Calculated properties

1. rhombohedral LaRbSe₂ (R3̄m, rhombohedral): WC volume 33.3 Å³ per atom [measured: volume 33.60 Å³/atom (153 K, diffraction)]
2. tetragonal TiPb₂O₄ (I4/mmm, tetragonal): PET-MAD-S 1.6 (machine-learned potential) volume 14.0 Å³ per atom
3. hexagonal Al₃AuIn₃Ge₂ (P6̄2m, hexagonal): GGA-PBEsol volume 19.7 Å³ per atom
4. trigonal BiMgCsCl₆ (P312, trigonal), at 3 GPa: r²SCAN median energy of the optical transitions 9.214 eV
5. orthorhombic Zn₄SeSTe₂ (Aem2, orthorhombic): r²SCAN volume 24.6 Å³ per atom
6. triclinic NbSeTe (P1, triclinic): LDA (remark: doubtful: it includes the strain energy of another functional's geometry) energy of formation -0.64 eV per atom
7. tetragonal Al₂CaTe₄ (P4̄2m, tetragonal): GGA-PBEsol lowest optical phonon at the zone centre (negative if imaginary) 45.35 cm⁻¹, mean electronic relative permittivity 6.250, long-wavelength refractive index (mean over directions) 2.500
8. cubic Nb₆GeSb (Pm3̄, cubic): GGA-PBEsol energy of formation -0.33 eV per atom
9. tetragonal ZnAgCaSi₂ (I4̄m2, tetragonal): HSE (remark: without LO-TO splitting) top optical phonon 464 cm⁻¹
10. monoclinic HFeOSe (Pm, monoclinic): r²SCAN density of states within about 0.2 eV of the Fermi level 0.220 states/eV per atom, largest spin moment on one atom 3.835 μB
11. rhombohedral Na₂CsAs (R3̄m, rhombohedral): r²SCAN mean electron mass 0.14 electron masses
12. monoclinic Ti₂MnS₄ (C2/m, monoclinic), at 2 GPa: PBEsol+DMFT calculated band gap 0.00 eV